* caesium-I: r2SCAN, Reuss's bound at 300 K bulk modulus 2 GPa; vs measured: bulk modulus = 2.1 GPa (corrected to 0 K and for zero-point phonon effects)
* thallium vanadium sulfide (Tl3VS4) in #217: SCAN lattice constant a 7.565 Å; vs measured: a = 7.51 Å
* zinc-blende cadmium(II) telluride in #216, geometry from r2SCAN plus rVV10 nonlocal correlation: r2SCAN with spin-orbit coupling (remark: by independent particles and with the shift to HSE06's gap, at long wavelengths) refractive index 2.69, birefringence 0.000; vs measured: refractive index = 2.7 (at 3000 nm)
* filled skutterudite CeFe4P12 in Im-3: r²SCAN lattice constant a 7.757 Å; vs measured: a = 7.792 Å (filled skutterudite, X-ray diffraction)
* AgGeYb in #189: revPBE+D3 bulk modulus 79 GPa
* wurtzite-derived zinc silicon nitride: LAK lattice constant a 5.265 Å, lattice constant b 6.309 Å, lattice constant c 5.051 Å; vs measured: a = 5.246, b = 6.28, c = 5.022 Å (powder XRD, on the paper's own axes)
* AlSb in F-43m: PET-OMat (a learned potential that was trained on PBE), at its own relaxed structure and not DFT's formation energy -0.15 eV per atom; vs measured: formation enthalpy = -50.2 kJ/mol (zincblende, 300 K)
* α-NaVO3 in C2/c: PET-OMATPES (a learned potential that was trained on r2SCAN), at its own relaxed structure and not DFT's volume 13.7 Å³ per atom; vs measured: NaVO3 (Cc): volume = 13.74 Å³/atom (diffraction)
* CInZr2 MAX phase: BLYP bulk modulus 107 GPa; vs measured: bulk modulus = 127 GPa (MAX phase)
* Ge2MnNa2Se6 in #140: HSEsol lattice constant a 7.899 Å, lattice constant c 18.875 Å; vs measured: a = 7.772, c = 19.077 Å (153 K, diffraction)
* wurtzite aluminium nitride in #186: PBEsol lattice constant c 4.985 Å; vs measured: a = 3.11, c = 4.975 Å (hcp)
* Ag2KS4Sb in #121: vdW-DF3-opt2 volume 24.8 Å³ per atom; vs measured: volume = 25.01 Å³/atom (diffraction)
* Ba6BiB3S12 in P21/c, on the r2SCAN+rVV10 structure: HSE06 calculated band gap 3.46 eV
* RbCoF3 in Pm-3m: LDA (remark: without LO-TO splitting) highest zone-center phonon 429 cm⁻¹; vs measured: highest zone-centre phonon = 372.6 cm⁻¹ (infrared reflectivity fit)
* ZnCr2O4 in Fd-3m: MS2 lattice constant a 8.312 Å; vs measured: a = 8.3 Å (spinel)
* tetragonal thallium monoselenide: revTPSS longitudinal speed of sound 2.35 km/s, transverse speed of sound 1.34 km/s, Debye temperature 145 K; vs measured: Debye temperature = 180 K (tetragonal)